Simulation summary

TiMn<sub>2</sub>S<sub>6</sub> [C2/m], two-dimensional crystal, 2L
functional: r2SCAN
valence band maximum below the vacuum level: 5.92 eV

SnGe [Cm]
functional: r²SCAN+SOC
density of electronic states g(E) within roughly 0.4 eV on either side of the Fermi level: 0.071 states/eV per atom

BaPt4In [F-43m], neutral Ba vacancy, 24-atom cell
functional: PBEsol
density of electronic states g(E) within roughly 0.4 eV on either side of the Fermi level: 0.619 states/eV per atom

ScMnGe [I4/mmm]
functional: r2SCAN
net magnetization: 1.26 μ_B/atom

InAl<sub>2</sub>NAs<sub>2</sub>, (11-20) surface slab, around 8 Å in thickness, indices relative to the ordered structure's axes, outermost As exchanged for Sb
functional: HISS
calculated direct gap E<sub>g</sub>,dir: 2.007 eV

Hf<sub>3</sub>CoGa<sub>3</sub> [C2/m]
functional: PBEsol
enthalpy of formation: -0.54 eV atom⁻¹

α-TeVO<sub>4</sub>
functional: HSE06
mean atomic volume: 12.8 Å³ per atom
experimental value: volume = 13.41 Å³/atom (diffraction)

lead orthogermanate (Pb<sub>2</sub>GeO<sub>4</sub>) [Fddd]
functional: PBEsol0
mean atomic volume: 15.9 Å³ per atom

wolframite-type nickel molybdate [P2/c], Ir at the Mo position, 1 out of 4
functional: PBEsol+DMFT
remark: not the ground state
largest screened d-shell local moment in the paramagnetic phase: 1.716 Bohr magnetons
highest instantaneous on-site magnetic moment of the d electrons: 1.817 Bohr magnetons

plutonium triiodide (PuI<sub>3</sub>) [Cmcm], two-dimensional crystal, 2L
functional: HSE06+D3(BJ)
net magnetization: 1.25 μ_B/atom

Ca<sub>3</sub>RhZn<sub>3</sub> [P-1], Cu at the Zn position (3-fold site), 1 out of 12
functional: r²SCAN+SOC
remark: doubtful: it includes the strain energy of another functional's geometry
energy of substitution: 0.74 eV

Ti<sub>2</sub>WCo<sub>3</sub>Ge<sub>3</sub> [Amm2], (010) surface, 10.5 Å thick film
functional: HSE06
remark: doubtful: it includes the strain energy of another functional's geometry
surface energy: 1.86 J m-2

Bi2PbSnO6 [R3]
functional: r2SCAN
remark: doubtful
electron effective mass m*: 0.86 m0

tungstenite (tungsten disulfide) [P6<sub>3</sub>/mmc], two-dimensional crystal, 4L
functional: r²SCAN+rVV10
conduction band minimum below the vacuum level: 4.05 eV
experimental value: WS2 (R3m): electron affinity = 3.62 eV (film, 1 layer, inverse photoemission with UPS)

DyAl [Pm-3m]
functional: PBEsol+SOC
density of electronic states g(E) within roughly 0.2 eV on either side of the Fermi level: 3.925 states/eV per atom
largest on-site spin moment: 4.546 Bohr magnetons
maximum absolute local orbital moment: 2.935 Bohr magnetons

SrCa3Zn8 [P3m1], neutral Zn vacancy (site 1 of 4), 36-atom cell
functional: PBEsol
density of electronic states g(E) within roughly 0.4 eV on either side of the Fermi level: 0.504 states/eV per atom